{"formula": "cubic SrCaZr2O6", "sg": "Fm-3m, cubic", "xc": "rSCAN", "remark": "doubtful", "hole conductivity effective mass (directional harmonic mean) [m_0]": 1.282}
{"formula": "monoclinic GaAl3Sb4", "sg": "Cm, monoclinic", "xc": "PBEsol", "remark": "doubtful", "static ε_r": 14.8}
{"formula": "trigonal Nb2SSe2Te", "sg": "P3m1, trigonal", "xc": "rev-vdW-DF2", "density of states within about 0.2 eV of the Fermi energy [states/eV per atom]": 1.055}
{"formula": "orthorhombic Li2HOI", "sg": "Pnma, orthorhombic", "experimental value": "volume = 19.12 Å³/atom (diffraction)", "xc": "PBE", "V/N [Å³ per atom]": 19.6}
{"formula": "hexagonal Cu2PBr", "sg": "P-6m2, hexagonal", "xc": "optB88-vdW", "density of states within about 0.4 eV of the Fermi energy [states/eV per atom]": 0.371}
{"formula": "tetragonal Pb3In2O5F2", "sg": "I4/mmm, tetragonal", "xc": "HSE03", "calculated smallest direct gap [eV]": 2.991}
{"formula": "beta-tin elemental silicon", "sg": "I41/amd, tetragonal", "case": "+4.5% strain applied along the [110] axis", "xc": "PBE+D3", "lowest ω_opt(Γ) (< 0 if imaginary) [cm⁻¹]": 113.0}
{"formula": "trigonal GaAlNAs", "sg": "P3m1, trigonal", "case": "uniaxial [0001] strain of +1.5%, laterally clamped", "xc": "AM05", "density of states within about 0.2 eV of the Fermi energy [states/eV per atom]": 0.109}
{"formula": "cubic Cs2CuLaCl6", "sg": "Fm-3m, cubic", "case": "at p = 2 GPa", "xc": "HSE06", "calculated smallest direct gap [eV]": 4.260}
{"formula": "monoclinic GeSi4C5", "sg": "Cm, monoclinic", "xc": "GFN1-xTB (tight binding)", "remark": "without LO-TO splitting", "highest-frequency Γ mode without LO–TO splitting [cm⁻¹]": 743}
{"formula": "monoclinic HfPtS4", "sg": "P2/m, monoclinic", "case": "biaxially strained by +1.6% in the (001) plane", "xc": "PBEsol", "hole conductivity effective mass (directional harmonic mean) [m_0]": 0.561}
{"formula": "orthorhombic Li2AgBi", "sg": "Cmcm, orthorhombic", "xc": "PBE", "G_VRH [GPa]": 16.82, "Hill Young's modulus E_H [GPa]": 42.43, "Hill-averaged Poisson ratio": 0.261, "aggregate compressional wave velocity V_P [km s⁻¹]": 2.875, "transverse wave speed c_T in a polycrystalline solid [km s⁻¹]": 1.635, "elastic Debye temperature θ_D [K]": 193.6}
{"formula": "tetragonal LiMg", "sg": "P4/mmm, tetragonal", "xc": "r2SCAN", "V/N [Å³ per atom]": 20.3}
{"formula": "Zn2GeSiN4", "sg": "Pc", "case": "+2.25% biaxial strain in the (001) plane", "xc": "SevenNet-0 (machine-learned potential)", "V/N [Å³ per atom]": 11.5}
{"formula": "BiSbSeTe2", "case": "free-standing 2D crystal", "xc": "LDA", "effective mass of electrons [m_0]": 0.09}
{"formula": "tetragonal Be12Cr", "sg": "I4/mmm, tetragonal", "xc": "PBEsol", "V/N [Å³ per atom]": 8.1}
{"formula": "trigonal Mg3H4O5", "sg": "P-3m1, trigonal", "case": "+2% strain applied along the [1-100] axis", "xc": "PBE0@PBE", "calculated band gap E_g [eV]": 6.67}
{"formula": "trigonal Al2BP3", "sg": "P3m1, trigonal", "xc": "LDA", "V/N [Å³ per atom]": 17.1}
{"formula": "cubic Cd2LiGe", "sg": "F-43m, cubic", "case": "at p = 4.5 GPa", "xc": "PBE", "V/N [Å³ per atom]": 18.5}
{"formula": "trigonal Al3PAs2", "sg": "P3m1, trigonal", "case": "biaxially strained by -0.5% in the (0001) plane", "xc": "PBE0", "calculated smallest direct gap [eV]": 3.721}
{"formula": "tetragonal Ag2TiMoO6", "sg": "P4/mmm, tetragonal", "xc": "PBEsol+U", "calculated band gap E_g [eV]": 0.00}
{"formula": "SnCuO2", "case": "free-standing 2D crystal, uniaxially strained in-plane by +2.4%, normal to a shortest lattice vector", "xc": "PBE", "work function [eV]": 5.17}
{"formula": "trigonal CdHgTe2", "sg": "P3m1, trigonal", "case": "-0.5% strain applied along the [11-20] axis", "xc": "PBE", "V/N [Å³ per atom]": 37.1}
{"formula": "hexagonal Si3As3N", "sg": "P63/m, hexagonal", "xc": "PBEsol", "V/N [Å³ per atom]": 20.2}
{"formula": "Ga4Se3S", "case": "free-standing 2D crystal", "xc": "PBE+D3(BJ)", "remark": "doubtful: it includes the strain energy of another functional's geometry", "enthalpy of formation [eV atom⁻¹]": -0.55}
{"formula": "hexagonal NaLiBa2As2", "sg": "P-62m, hexagonal", "case": "biaxially strained by +3% in the (10-10) plane", "xc": "HSE06@PBE", "calculated smallest direct gap [eV]": 1.460}
{"formula": "tetragonal KNi2Se2", "sg": "I4/mmm, tetragonal", "case": "biaxially strained by +2% in the (001) plane", "xc": "PBEsol", "density of states within about 0.2 eV of the Fermi energy [states/eV per atom]": 1.065, "E_strained − E_unstrained [meV atom⁻¹]": 3.267, "mean in-plane stress (negative in compression) [GPa]": 1.322}
{"formula": "trigonal Sn2CdS3", "sg": "P-3m1, trigonal", "xc": "HSE06", "calculated band gap E_g [eV]": 0.64}
{"formula": "InAlSb2", "sg": "P3m1", "case": "+2% uniaxial strain along [11-20]", "xc": "HSE06", "calculated smallest direct gap [eV]": 0.798}
{"formula": "rhombohedral Li2HCl", "sg": "R-3m, rhombohedral", "case": "+3% strain applied along the [1-100] axis", "xc": "MACE-MPA-0 (machine-learned potential)", "V/N [Å³ per atom]": 13.5}
{"formula": "TiSi6C7", "sg": "R3m", "case": "-1.5% uniaxial strain along [0001]", "xc": "PET-OMat-S (machine-learned potential)", "V/N [Å³ per atom]": 10.8}
{"formula": "rhombohedral Li7VO6", "sg": "R3, rhombohedral", "xc": "PET-OMat-S (machine-learned potential)", "V/N [Å³ per atom]": 8.8}